Simulation summary

ZrTi3N4 [R-3m], (11-20) surface, 6.1 Å film by DFT-PBE → DOS within ~0.2 eV of EF 0.508 states/eV per atom
TiVO4 [P-421m], (100) surface, 4.6 Å film by vdW-DF-cx → DOS within ~0.2 eV of EF 0.368 states/eV per atom, spin polarisation of the electronic states near the Fermi level 94.85 %, largest single-site spin moment (m_max) 0.837 μ_B
(311) face-centered cubic Ru surface, thickness t = 6.9 Å by DFT-PBE → DOS within ~0.2 eV of EF 1.538 states/eV per atom
Fe, (110) film, about 10 Å thick, with Ru for the outermost Fe by DFT-PBEsol → DOS within ~0.2 eV of EF 1.211 states/eV per atom, spin polarisation of the electronic states near the Fermi level 8.19 %, largest single-site spin moment (m_max) 2.446 μ_B
(11-20) hexagonal cobalt germanide Co3Ge2 surface [P-6m2, #187], thickness t = 7.8 Å by r2SCAN+rVV10 → DOS within ~0.2 eV of EF 0.626 states/eV per atom, spin polarisation of the electronic states near the Fermi level -21.69 %, largest single-site spin moment (m_max) 1.494 μ_B
tetragonal niobium nickel silicide NbNiSi [P42/mmc, #131] by DFT-PBE → DOS within ~0.2 eV of EF 1.047 states/eV per atom, Hill shear modulus 39.02 GPa, polycrystalline Young's modulus (Hill) 108.2 GPa, elastic stiffness coefficient c11 228.0 GPa, elastic stiffness coefficient c12 141.7 GPa, elastic stiffness coefficient c13 119.2 GPa
(111) L12 La3In surface [Pm-3m, #221], thickness t = 8.8 Å by DFT-r2SCAN → DOS within ~0.2 eV of EF 1.211 states/eV per atom
(11-20) trigonal Pd1 Se1 Te1 surface [P3m1, #156], thickness t = 7.8 Å by DFT-PBE → DOS within ~0.2 eV of EF 0.523 states/eV per atom
TiRuSi, (001) film, about 7 Å thick (on the ordered crystal's own axes), with C for the outermost Si by DFT-PBEsol → DOS within ~0.2 eV of EF 0.668 states/eV per atom
FeB [Pnma] by DFT-PBEsol → DOS within ~0.2 eV of EF 0.794 states/eV per atom, spin polarisation of the electronic states near the Fermi level -76.45 %, largest single-site spin moment (m_max) 1.167 μ_B; vs measured: ordered moment = 1.1 μB (for Fe, 4 K, magnetisation)
MnP-type NiSi by DFT (LDA) → DOS within ~0.2 eV of EF 0.255 states/eV per atom
(100) orthorhombic hafnium platinum germanide HfPtGe2 surface [Pmn21, #31], thickness t = 5.8 Å by rev-vdW-DF2 (remark: doubtful) → DOS within ~0.2 eV of EF 0.299 states/eV per atom
rock-salt TiN [Fm-3m] by DFT-PBE → DOS within ~0.2 eV of EF 0.407 states/eV per atom, average electron speed at the Fermi level 7.249 10⁵ m/s
orthorhombic intermetallic W3Re [Immm, #71] by DFT (LDA) → DOS within ~0.2 eV of EF 0.662 states/eV per atom, average electron speed at the Fermi level 6.159 10⁵ m/s
C54 TiSi2 [Fddd], (001) surface, 6.4 Å film by DFT (LDA) → DOS within ~0.2 eV of EF 0.894 states/eV per atom
intermetallic HfIr3, (111) film, approx. thickness 9 Å, V instead of the outermost Hf by DFT-PBE → DOS within ~0.2 eV of EF 1.135 states/eV per atom
(110) cubic Mn surface [Fm-3m, #225], thickness t = 5.0 Å by DFT-PBEsol (remark: doubtful) → DOS within ~0.2 eV of EF 2.078 states/eV per atom
CoNi3Si4, (100) film, about 8 Å thick (on the ordered crystal's own axes), with Al for the outermost Si by DFT-PBE → DOS within ~0.2 eV of EF 0.650 states/eV per atom
(100) tetragonal intermetallic LaPd2Al2 surface [P4/nmm, #129], thickness t = 8.8 Å by DFT-PBE → DOS within ~0.2 eV of EF 0.713 states/eV per atom
rhombohedral intermetallic AuAg [R-3m, #166] by DFT-PBEsol → DOS within ~0.2 eV of EF 0.278 states/eV per atom, average electron speed at the Fermi level 13.59 10⁵ m/s
(100) monoclinic intermetallic GaAl2 surface [C2/m, #12], thickness t = 7.0 Å by DFT (LDA) (remark: doubtful) → DOS within ~0.2 eV of EF 0.355 states/eV per atom
trigonal hafnium telluride HfTe2 [P-3m1, #164] by PW91 → DOS within ~0.2 eV of EF 0.302 states/eV per atom, average electron speed at the Fermi level 5.089 10⁵ m/s
BiTaSe4 [Cm] by PBE+D3(BJ) → DOS within ~0.2 eV of EF 0.346 states/eV per atom
rock salt MnO [Fm-3m, #225] by WC (remark: not the ground state) → DOS within ~0.2 eV of EF 0.469 states/eV per atom, average electron speed at the Fermi level 3.596 10⁵ m/s, spin polarisation of the electronic states near the Fermi level 41.62 %, largest single-site spin moment (m_max) 4.246 μ_B; vs measured: ordered moment = 4.61 μB (for Mn, at 2 K, by neutron diffraction, on a powder)